First-principles data

ordered AlAs₀.₈₇₅Sb₀.₁₂₅ [I4̄2m] by GFN1-xTB (tight binding) → average volume per atom 22.1 Å3/atom
SbNS₂Cl₆ [Immm], at 8 GPa by HSE06+D3 → average volume per atom 20.2 Å3/atom; vs measured: SbNS2Cl6 (Immm) at ambient pressure: volume = 26.22 Å³/atom (diffraction)
FeMo₄CoAl₆ [Amm2] by HSE06 → average volume per atom 14.2 Å3/atom
NaCuMnSe2 [Cm], -1.6% biaxial strain in the (001) plane by PBEsol → average volume per atom 19.6 Å3/atom
Y2SbTe [R-3m] by PBEsol → average volume per atom 28.5 Å3/atom
KAlSe₂ [I4̄2d], at 8 GPa by PBEsol → average volume per atom 22.6 Å3/atom
W₂TiSiC₄ [P3m1] by SCAN → average volume per atom 12.1 Å3/atom
InSn₂TaO₆ [Fm3̄m] by SevenNet-0 (machine-learned potential) → average volume per atom 14.0 Å3/atom
C₁₆H₁₁ClO [P1], +2.25% uniaxial strain along [010] by r2SCAN+D3(BJ) → average volume per atom 10.0 Å3/atom; vs measured: unstrained C16H11ClO (P1): volume = 10.22 Å³/atom (100 K, diffraction)
C₄H₃BrN₂ [P2₁/c], at 2 GPa by r2SCAN+D3(BJ) → average volume per atom 10.8 Å3/atom; vs measured: C4H3BrN2 (P21/c) at ambient pressure: volume = 12.61 Å³/atom (193 K, diffraction)
MgIr2Si2 [Pmmn] by PET-MAD-S 1.6 (machine-learned potential) → average volume per atom 15.4 Å3/atom
SrBi₂TiO₆ [R3], at 3 GPa by r2SCAN → average volume per atom 14.4 Å3/atom
Sr₆IrO [P3̄1m], +1.6% uniaxial strain along [0001] by HSE06 → average volume per atom 40.8 Å3/atom
RuPd₅ [C2/m], -1.6% uniaxial strain along [100] by MACE-MPA-0 (machine-learned potential) → average volume per atom 15.0 Å3/atom
IrAu₃ [Pm3̄m] by LDA → average volume per atom 15.8 Å3/atom
GeC [P3m1], at 4 GPa by PBEsol → average volume per atom 11.6 Å3/atom
AlB6Sb7 [R3] by r2SCAN → average volume per atom 19.6 Å3/atom
La₄WAs₂Te [P2/m] by r2SCAN → average volume per atom 30.5 Å3/atom
NbNi2 [Immm] by r2SCAN → average volume per atom 12.8 Å3/atom
ScTlSe₂O₈ [P3̄m1] by MACE-MPA-0 (machine-learned potential) → average volume per atom 18.8 Å3/atom
Ga2AlN2Sb [P63mc], at 0.5 GPa by rev-vdW-DF2 → average volume per atom 16.2 Å3/atom
Al₈Pb [I4/mmm] by r2SCAN → average volume per atom 17.9 Å3/atom
TiNi2Pt [P4/mmm], -3% biaxial strain in the (001) plane by r2SCAN → average volume per atom 12.3 Å3/atom
ordered Sn₀.₅₆₂₅Si₀.₄₃₇₅ [P3m1] by r2SCAN → average volume per atom 28.1 Å3/atom
HfSnO₄ [Pmn2₁], +3% uniaxial strain along [001] by LDA → average volume per atom 12.2 Å3/atom
C₂H₁₂F₆N₆Ti [C2/m], at 2 GPa by r2SCAN+D3(BJ) → average volume per atom 8.7 Å3/atom
CaK2Se2 [P-3m1], +0.8% biaxial strain in the (10-10) plane by PBEsol → average volume per atom 30.8 Å3/atom
SbS₂ [C2/m], -1.5% biaxial strain in the (001) plane by rev-vdW-DF2 → average volume per atom 23.2 Å3/atom
CrMo₂Mn₆Si₃ [C2/m] by HSE06 → average volume per atom 11.3 Å3/atom
Pt₄CoAl₅ [P4/mmm] by HSE06 → average volume per atom 13.9 Å3/atom
Ni2AuCuIn2 [P-6m2] by HSE06 → average volume per atom 15.7 Å3/atom
ordered GaP₀.₆As₀.₄ [C2], -1% biaxial strain in the (010) plane by r2SCAN → average volume per atom 20.9 Å3/atom